Calculated properties

With HISS+SOC, we obtain for HfNb3CN3 [P3m1, No. 156] (lattice fixed to that of HfZr3CN3) a theoretical energy band gap of 0.00 eV. Calculations on ScTl2InCl6 [R3, No. 146] with MACE-MPA-0 (machine-learned potential) yield a V/N of 34.0 A^3/atom. Calculations on Ag2CdGeS2Se2 [Fmm2, No. 42] with PET-OMat-S (machine-learned potential) yield a V/N of 25.4 A^3/atom. Calculations on FeSi2 [P42/mnm] (on the lattice of FeGe2) with evGW0@r2SCAN yield a theoretical energy band gap of 1.00 eV. Experimentally, unstrained FeSi2 (β, Cmce) has a band gap of 0.87 eV (pseudo-direct, approximate). With LDA (VWN), we obtain for A15 Ta3Au (+1% uniaxial strain parallel to [001]) a D(E) averaged from about 0.2 eV below to about 0.2 eV above EF of 1.494 states/eV per atom. With EAM (force field), we obtain for γ-TiCu [P4/nmm, No. 129] ((110) in-plane biaxial strain of -1.5%) a V/N of 14.5 A^3/atom. As measured, unstrained TiCu (P4/nmm) has a volume of 14.22 Å³/atom (diffraction). Calculations on MnCo2Ge [Fm-3m, No. 225] with HISS (remark: doubtful) yield a frequency of the lowest Γ-point optical mode (negative values denote imaginary frequencies) of 170.0 cm⁻¹. With GLLB-SC, we obtain for Al3Ga2Sb2As3 [Cm, No. 8] a theoretical direct band gap of 1.719 eV. With HISS, we obtain for InGa2BAs4 [R3m, No. 160] (remark: doubtful) a theoretical energy band gap of 0.40 eV. With AFQMC, we obtain for CsRbH2Cl4 [I422, No. 97] a cohesive energy (E_coh) of 2.912 eV per atom. Calculations on Al5AsSb4 [Imm2, No. 44] with HLE16 yield a theoretical direct band gap of 1.262 eV. With r2SCAN, we obtain for LaCuRhGe2 [I-4m2, No. 119] a mass density of 8.073 g/cm3, a mean nearest-neighbour distance of 2.632 Å, a cell length a of 4.259 Å, a lattice constant c of 10.22 Å and a Rh-site bond length averaged over the 4 nearest neighbours of 2.470 Å. With AK13, we obtain for RbNaTeCl6 [P312, No. 149] (remark: doubtful) an electron band mass of 6.34 m_e. With PET-OMAD-S (machine-learned potential), we obtain for Cd2Zn5S4Se3 [R3m, No. 160] an E_f of -0.68 eV per atom. Calculations on Zn2AlPN4 [I-4, No. 82] with PBEsol yield a static relative permittivity of 9.7. With HSE12s, we obtain for SrNi2Si2 [I4/mmm] a V/N of 16.9 A^3/atom. Calculations on Na2BeGeSe3S [P1, No. 1] with PBEsol yield a mean clamped-ion dielectric constant of 5.803 and a static refractive index n(0) averaged over directions of 2.409. With PET-OMAD-S+D3(BJ) (machine-learned potential), we obtain for Si3GeC4 [P-43m, No. 215] a V/N of 10.5 A^3/atom. With LDA, we obtain for Sc2AgGa3 [P3m1, No. 156] a theoretical energy band gap of 0.00 eV. Calculations on sodium metagallate (NaGaO2) [I-42d, No. 122] with AK13 yield a mean clamped-ion dielectric constant of 2.626, a static refractive index n(0) averaged over directions of 1.620 and a refractive index difference ne − no of 0.005. Calculations on BeCd2O3 [Imm2, No. 44] ((001) in-plane biaxial strain of -0.8%) with DD-RSH-CAM yield a theoretical direct band gap of 2.918 eV. With HSE06, we obtain for nickel disilicide (NiSi2) [Fm-3m, No. 225] ([110], [001] shear strain component = +6.75%) (remark: without LO-TO splitting) a highest optical phonon frequency at Γ of 359 cm⁻¹. With mBJ, we obtain for OsRuFe2P8 [C2/m] (remark: doubtful) a hole effective mass (harmonic mean over directions) of 0.401 m_e. With PBEsol, we obtain for MgHgS2 [P3m1, No. 156] (+0.75% uniaxial strain parallel to [1-100]) (remark: without LO-TO splitting) a highest optical phonon frequency at Γ of 350 cm⁻¹. With optB88-vdW, we obtain for Ta2Nb7 [C2/m, No. 12] (+2% biaxial strain in (100), no Poisson relaxation) a D(E) averaged from about 0.2 eV below to about 0.2 eV above EF of 1.552 states/eV per atom. Calculations on SnGeCO6 [P312, No. 149] with MACE-MPA-0+D3(BJ) (machine-learned potential) yield an E_f of -1.00 eV per atom. Calculations on PdCu [R-3m, No. 166] with OFR2 yield a theoretical energy band gap of 0.00 eV. Experimentally, PdCu (Pm-3m) has a band gap of 0 eV (metallic, no gap). Calculations on LaZrPd2Ge2 [P-3m1, No. 164] with PBEsol+DMFT yield a maximum long-time d-shell magnetic moment in the paramagnetic phase of 0.011 μB, a maximum instantaneous local moment of a d shell of 0.787 μB and a mass enhancement m*/m of 1.010. With HISS, we obtain for W3Se2Te4 [P-6m2, No. 187] (-2.4% uniaxial deformation along [0001], cell otherwise fixed) a theoretical direct band gap of 0.566 eV. With HSE06, we obtain for Sr2CuInO3S [P4/nmm, No. 129] a cell length a of 4.092 Å, a lattice constant c of 15.55 Å, a mass density of 5.532 g/cm3 and a mean nearest-neighbour distance of 2.265 Å. Experiment gives it a = 4.092 Å (powder XRD). With r2SCAN, we obtain for Ir2CdGa [P4/mmm, No. 123] a mass density of 15.52 g/cm3, a mean nearest-neighbour distance of 2.647 Å, a cell length a of 3.039 Å, a lattice constant c of 6.563 Å and a Cd-site bond length averaged over the 8 nearest neighbours of 2.831 Å. Calculations on Sr2ZnCuAs2 [P-6m2] with BLYP yield an E_f of -0.79 eV per atom.